At the DFT (PBEsol) level, ordered AlAs<sub>0.8</sub>Sb<sub>0.2</sub> (I-4m2) shows an elastic constant C<sub>33</sub> of 99.58 GPa, an elastic constant C<sub>44</sub> of 46.77 GPa, a Hill-averaged Poisson ratio of 0.271, an empirical-model Hv of 5.524 GPa, an isotropic aggregate V<sub>P</sub> of 5.518 km/s and a transverse acoustic velocity v<sub>T</sub> in polycrystalline form of 3.091 km/s. At the DFT (PBE) level, the (110) surface of SnPbS2 (P4/mmm) (8.7 Å film) shows an IP of 3.73 eV. According to DFT (r2SCAN), Si<sub>4</sub>Ge<sub>3</sub>C (P-43m) has a near-Fermi-level density of states (DOS, window half-width ≈ 0.4 eV) of 0.060 states/eV per atom. At the DFT-LDA level, Pt replacing Au in A15 AuTi<sub>3</sub> (1 out of 8) shows a near-Fermi-level density of states (DOS, window half-width ≈ 0.4 eV) of 1.167 states/eV per atom. At the HSE06@PBE level, ZrNBr (Pmmn) shows a calculated smallest direct gap of 3.105 eV. According to DFT-LDA, a neutral W vacancy in ordered W<sub>0.5</sub>Mo<sub>0.5</sub>Te<sub>2</sub> (P-6m2) (24-atom supercell, referenced to the pure elements) (remark: doubtful: it includes the strain energy of another functional's geometry) has a formation energy E<sub>f</sub> of 2.71 eV. At the PET-OMAD-S (machine-learned potential) level, an IrRu(11-20) slab (R-3m) (9.4 Å thick film) shows a specific surface energy of 3.26 J/m^2. According to DFT (PBEsol), LiRhAl2 (Fm-3m) has a cell parameter a of 5.980 Å, a ρ of 5.087 g/cc, a mean nearest-neighbour distance of 2.590 Å and a shortest interatomic distance of 2.590 Å. Experiment gives it a = 5.977 Å (diffraction). At the DFT (r2SCAN) level, a neutral Sn vacancy in Sn<sub>3</sub>Zn<sub>2</sub>O<sub>8</sub> (P6<sub>3</sub>mc) (simulation box of 26 atoms) shows a net μ<sub>spin</sub> per cell of 4.001 Bohr magnetons and a maximum atom-resolved spin moment of 0.669 Bohr magnetons. According to DFT (PBEsol), chromium trifluoride (CrF<sub>3</sub>) (R-3c) has a maximum atom-resolved spin moment of 2.364 Bohr magnetons. When it is measured, the ordered moment is 3 μB (rhombohedral VF3 type, for Cr, neutron diffraction). At the revPBE level, SnHfO<sub>4</sub> (P2<sub>1</sub>/m) shows a calculated smallest direct gap of 2.845 eV. At the DFT (PBEsol) level, the (001) surface of CeTe (Fm-3m) (12.5 Å film) shows a work function φ of 3.12 eV. At the DFT (PBEsol) level, a neutral Ag vacancy in silver bismuth disulfide (AgBiS<sub>2</sub>) (R-3m) (28-atom supercell, referenced to the pure elements) shows a formation energy E<sub>f</sub> of 0.18 eV. At the DFT (PBE) level, an InAlSc<sub>4</sub>N<sub>6</sub>(010) slab (Cmmm) (6.7 Å thick film) shows an IP of 3.70 eV. At the GFN1-xTB (tight binding) level, Ti<sub>3</sub>NbO<sub>8</sub> (Cmmm) shows a near-Fermi-level density of states (DOS, window half-width ≈ 0.4 eV) of 0.402 states/eV per atom. At the DFT (PBE) level, Ta<sub>2</sub>LiKO<sub>6</sub> (R3) (remark: doubtful: it includes the strain energy of another functional's geometry) shows an E<sub>f</sub> of -2.60 eV atom⁻¹. At the DFT (PBEsol) level, C14 Mg<sub>2</sub>Sr shows a cell parameter a of 6.422 Å and a lattice parameter c of 10.23 Å. In experiments on it, a = 6.439, c = 10.494 Å (MgZn2 type (C14)). According to DFT (PBE), a neutral Zn vacancy (site 2 of 2) in ZnCd<sub>2</sub>Te<sub>3</sub> (P3m1) (simulation box of 36 atoms) (remark: doubtful: the moment doesn't fit the electron count, so bands are partly filled on this k-mesh) has a net μ<sub>spin</sub> per cell of 1.511 Bohr magnetons and a maximum atom-resolved spin moment of 0.147 Bohr magnetons. According to DFT (PBE), Hg replacing Al in ordered In<sub>0.5</sub>Al<sub>0.5</sub>P (P3m1) (1 out of 9) has a calculated E<sub>LUMO</sub> − E<sub>HOMO</sub> of 0.000 eV. At the vdW-DF-cx level, a sheet of PbCdTe2 (R3m) (3 layers) (remark: doubtful) shows a CBM depth below vacuum of 4.70 eV. According to DFT (PBE), a zinc-blende Si<sub>0.5</sub>Ge<sub>0.5</sub>(110) slab (7.9 Å slab, dangling bonds saturated with H) has a γ (relative to bulk and molecular H<sub>2</sub>) of 0.228 J/m^2. At the DFT (PBE) level, the (110) surface of Cu (Fm-3m) (14.2 Å film) shows a near-Fermi-level density of states (DOS, window half-width ≈ 0.2 eV) of 0.303 states/eV per atom. At the DFT (r2SCAN) level, the neutral O interstitial in copper germanide (Cu<sub>3</sub>Ge) (P-6m2) (simulation box of 36 atoms) shows a near-Fermi-level density of states (DOS, window half-width ≈ 0.4 eV) of 0.257 states/eV per atom. At the DFT (PBE) level, a NiRuGeSi(001) slab (P2<sub>1</sub>) (9.5 Å thick film) shows a work function φ of 4.66 eV.